1. HfZrTiS6 (Cm): r2SCAN+D3(BJ) volume per atom 21.4 Å³ per atom
2. body-centered cubic V, -0.75% uniaxial deformation along [111]: BLYP volume per atom 13.9 Å³ per atom [expt.: unstrained V (Im-3m): volume 13.86 Å³/atom (diffraction)]
3. RbTlCuAuI4 (C2), -0.5% uniaxial strain along [100]: PBEsol volume per atom 37.0 Å³ per atom
4. Li3As (Fm-3m): r²SCAN volume per atom 14.4 Å³ per atom [expt.: Li3As (P63/mmc): volume 16.27 Å³/atom (diffraction)]
5. Tl₂Au₂Se₃S (Amm2), +1.2% uniaxial deformation along [010]: MACE-MPA-0 (machine-learned potential) volume per atom 29.7 Å³ per atom
6. stannite Cu₂CdSnSe₄ (I4̄2m): HISS volume per atom 24.5 Å³ per atom [expt.: volume 24.26 Å³/atom (diffraction)]
7. VAu4 (I4/m): MACE-MPA-0 (machine-learned potential) (remark: not the ground state) volume per atom 17.2 Å³ per atom
8. tetragonal Cu₂CdGeSe₄, -3.6% isotropic strain within the (001) plane: PET-OMAD-S (machine-learned potential) volume per atom 22.0 Å³ per atom